DFT results

According to DFT (r2SCAN), Ge7C (P3m1) has an atomic volume of 20.1 A^3/atom. According to DFT-PBEsol, IrMn (Cmmm) (remark: not the ground state) has an atomic volume of 13.6 A^3/atom. In the lab, IrMn (P4/mmm) shows a volume of 13.53 Å³/atom (diffraction).